First-principles data

formula; space group; system; method; remark; result; expt.
tetragonal Ge2NiPd2Ru; P-4m2; -; SevenNet-l3i5 (machine-learned potential); -; volume 14.7 Å3/atom; -
monoclinic Cl4CsK2Tl; P2/m; -; B3PW91; -; calculated E_g^dir 5.624 eV; -
rhombohedral TeS2 (tellurium disulfide); R-3m; ε_[11-20] = +3.6%, uniaxial; HSE06+D3; -; calculated band gap 0.42 eV; -
tetragonal MgS3Zn2; I-4m2; +2.25% [001]/[110] shear strain; GGA-PBEsol; -; calculated band gap 2.33 eV; -
ScLiZnAl; F-43m; -; PET-OMAD-S (machine-learned potential); -; volume 15.8 Å3/atom; -
rhombohedral Hf2InC (hafnium indium carbide); R-3m; -; r2SCAN meta-GGA; -; "in-plane ρ_0 × λ (⊥ c) 14.79 10⁻¹⁶ Ω m²; ρλ figure of merit for c-axis transport 70.23 10⁻¹⁶ Ω m²; relative energy E_rel (reference: P63/mmc structure) 26.03 meV per atom"; -
hexagonal Ga2SeTe; P-6m2; ε_[11-20] = +1.2%, uniaxial; r2SCAN+D3(BJ); without LO-TO splitting; maximum zone-center phonon frequency (no LO-TO splitting) 298 1/cm; -
Ba5Te3SSe; Cm; +3.6% shear strain between [001] and [010]; PET-OMAD-S (machine-learned potential); -; lowest zone-center optical phonon frequency (negative if imaginary) 43.76 1/cm; -
monoclinic GePtV; P2_1/m; +4.5% biaxial strain parallel to (100); GGA-PBEsol; -; calculated band gap 0.00 eV; -
Ni5AuSn6; R-3; -; HSE06 hybrid DFT; -; volume 17.8 Å3/atom; -
HfRh2Zn; P4/mmm; -; PET-MAD-S 1.6 (machine-learned potential); -; lowest zone-center optical phonon frequency (negative if imaginary) 125.8 1/cm; -
ScCoIr2B2; Cccm; +2% biaxial strain in the (010) plane; PET-OMat-S (machine-learned potential); without LO-TO splitting; maximum zone-center phonon frequency (no LO-TO splitting) 769 1/cm; -
monoclinic Al5Rh2Ru3; P2/m; -; r2SCAN meta-GGA; -; "crystal density 8.091 g/cc; ⟨d_NN⟩ 2.569 Å; a-axis lattice constant 6.664 Å; b 2.975 Å; cell length c 6.667 Å; conventional unit cell angle β 90.06 °"; -
orthorhombic AlAsGaSb; Pmm2; -; GGA-PBEsol; -; "lowest zone-center optical phonon frequency (negative if imaginary) 62.27 1/cm; lattice thermal conductivity at 300 K, averaged over x, y and z 29.93 W/(m K); κ_l,avg (300 K, no isotope scattering) 30.38 W/(m K)"; -
Pb4CdSTe4; R3m; -; HSE06 hybrid DFT; doubtful: the k-points may have missed a band edge, or a crossing of bands; calculated band gap 0.97 eV; -
trigonal AlIn2Sb3; P3m1; -; HSE06 hybrid DFT; -; formation energy per atom -0.23 eV/atom; -
tetragonal AlBi2Ga; I-42d; -; vdW-DF3-opt1; -; formation energy per atom 0.05 eV/atom; -
trigonal Se6SnTi2; P-3m1; -; rVV10; -; bulk modulus B 37 GPa; -
cubic RbAu (rubidium auride); Fm-3m; -; HSE06 hybrid DFT; -; volume 45.5 Å3/atom; RbAu (Pm-3m): volume 34.64 Å³/atom (diffraction)
hexagonal PtTe2Ti6; P-62m; -; r2SCAN meta-GGA; -; "a-axis lattice constant 7.251 Å; cell length c 3.573 Å; crystal density 7.528 g/cc; ⟨d_NN⟩ 2.691 Å"; -
orthorhombic Ca2IrSi; Amm2; -; PET-OMAD-S (machine-learned potential); -; "Hill shear modulus 24.26 GPa; Hill Young's modulus E_H 63.90 GPa; Poisson's ratio (Voigt–Reuss–Hill average) 0.317; polycrystalline longitudinal sound velocity 4.107 km s⁻¹; polycrystalline transverse sound velocity 2.126 km s⁻¹; Θ_D (elastic) 248.3 K"; -
tetragonal CsKNa2S2; P4mm; -; DFT-LDA; doubtful: it includes the strain energy of another functional's geometry; formation energy per atom -1.18 eV/atom; -
tetragonal AlB4N5; I-4m2; -; LAK; -; calculated band gap 4.34 eV; -
NaAgCdSnO4; I-4; -; GGA-PBEsol; -; "Hill shear modulus 10.60 GPa; Hill Young's modulus E_H 30.41 GPa; elastic tensor component C11 85.37 GPa; elastic tensor component C12 80.91 GPa; elastic tensor component C13 66.93 GPa; elastic tensor component C33 94.18 GPa"; -
tetragonal Fe3GaIr4; P4/mmm; -; optB88-vdW; -; "near-Fermi-level density of states (DOS, window half-width ≈ 0.2 eV) 1.055 states/eV per atom; spin polarization around the Fermi energy -26.37 %; maximum site-projected spin moment 3.063 μB"; -
orthorhombic AlAsGaN; Pmc2_1; -; r2SCAN meta-GGA; -; formation energy per atom -0.58 eV/atom; -
orthorhombic AuY; Cmcm; -; r2SCAN meta-GGA; -; lowest zone-center optical phonon frequency (negative if imaginary) 70.29 1/cm; -
rhombohedral Ba3V2O8 (barium orthovanadate); R-3m; -0.5% biaxial strain parallel to (0001); BLYP; -; "strain energy 0.406 meV per atom; average in-plane stress (tensile positive) -0.529 GPa"; -
Ni3O8; R-3; -; GGA-PBEsol; not the ground state; "elastic tensor component C13 108.5 GPa; elastic tensor component C33 236.9 GPa; elastic tensor component C44 85.59 GPa; maximum site-projected spin moment 0.954 μB; Poisson's ratio (Voigt–Reuss–Hill average) 0.294; polycrystalline longitudinal sound velocity 7.018 km s⁻¹"; -
rhombohedral NZnZr2; R3m; -; PET-OMat-S (machine-learned potential); -; formation energy per atom -0.99 eV/atom; -
rhombohedral As3Ga7P3Sb; R3m; -; MACE-MPA-0 (machine-learned potential); -; volume 23.2 Å3/atom; -
tetragonal C5Si4Ti; I-4; -; GGA-PBEsol; -; directionally averaged long-wavelength refractive index 3.141; -